Simulation summary

## KTl2PrI6 in R3, no. 146
r2SCAN+rVV10 results
volume: 46.6 Å³/atom

## BaAg4Al9 in I4/mcm, no. 140
DFT-r2SCAN results
volume: 18.8 Å³/atom

## RaIn2Po4 in I422, no. 97
r2SCAN+rVV10 results
volume: 41.2 Å³/atom

## Rb2NaBP2 in C2/m, no. 12
r2SCAN+rVV10 results
volume: 28.7 Å³/atom

## RbCdMnCl5 in C2/c, no. 15
r2SCAN+U+rVV10 results
volume: 28.3 Å³/atom

## Mn3CuAl4 in P4/mmm, no. 123
DFT-r2SCAN results
volume: 13.6 Å³/atom

## ICl in P21/c
r2SCAN+rVV10 results
volume: 33.3 Å³/atom
lab value: volume = 35.72 Å³/atom (diffraction)

## La6YMg5 in Cmmm, no. 65
DFT-r2SCAN results
volume: 32.2 Å³/atom

## TaW in Cmme, no. 67
DFT-r2SCAN results
volume: 16.8 Å³/atom

## BaEuAsI in R3m, no. 160
r2SCAN+rVV10 results
volume: 36.6 Å³/atom

## SrMg2Ge in P4/nmm
DFT-r2SCAN results
volume: 26.4 Å³/atom

## C9H16BF4FeN5O3 in Cc, no. 9
r2SCAN+rVV10 results
volume: 9.5 Å³/atom

## Sc3MgPd12 in P4/mmm, no. 123
DFT-r2SCAN results
volume: 15.6 Å³/atom

## Ta2NiB2 in P4/mbm, no. 127
DFT-r2SCAN results
volume: 11.1 Å³/atom

## Y4Rh3Zn in Pmmm, no. 47
DFT-r2SCAN results
volume: 20.5 Å³/atom

## YCrAl5 in P4/mmm, no. 123
DFT-r2SCAN results
volume: 18.6 Å³/atom

## Sr3NiSn3 in C2/m
DFT-r2SCAN results
volume: 29.9 Å³/atom

## V2IrC in R-3m, no. 166
DFT-r2SCAN results
volume: 11.4 Å³/atom

## Zr2NbZn in P4/mmm, no. 123
DFT-r2SCAN results
volume: 19.4 Å³/atom

## NpH3 in Cmc21
DFT-r2SCAN results
volume: 10.3 Å³/atom

## CrPaSi2O8 in I-4m2, no. 119
r2SCAN+U results
volume: 11.3 Å³/atom

## BaZnMn2F8 in P2/m, no. 10
r2SCAN+U results
volume: 14.5 Å³/atom

## AgSn3Se6 in R3, no. 146
r2SCAN+rVV10 results
volume: 25.8 Å³/atom

## YIrPtGe2 in P4/nmm, no. 129
DFT-r2SCAN results
volume: 18.0 Å³/atom

## CsHgPaCl6 in P-31c, no. 163
r2SCAN+rVV10 results
volume: 35.6 Å³/atom

## RaDyAgTe3 in Cmcm, no. 63
r2SCAN+rVV10 results
volume: 33.0 Å³/atom

## Heusler DyCu2In
DFT-r2SCAN results
volume: 17.7 Å³/atom
lab value: volume = 17.91 Å³/atom (diffraction)

## KScGeSe3 in P21/m, no. 11
r2SCAN+rVV10 results
volume: 26.9 Å³/atom

## La2Fe25P12 in Pbam, no. 55
DFT-r2SCAN results
volume: 12.5 Å³/atom
lab value: volume = 12.48 Å³/atom (diffraction)

## NaTlMnBr6 in P312, no. 149
r2SCAN+U+rVV10 results
volume: 28.2 Å³/atom

## Sr5Sn2Bi2 in Cmce, no. 64
r2SCAN+rVV10 results
volume: 36.9 Å³/atom

## C2H6NI2 in P-1, no. 2
r2SCAN+rVV10 results
volume: 14.2 Å³/atom
lab value: volume = 14.74 Å³/atom (295 K, diffraction)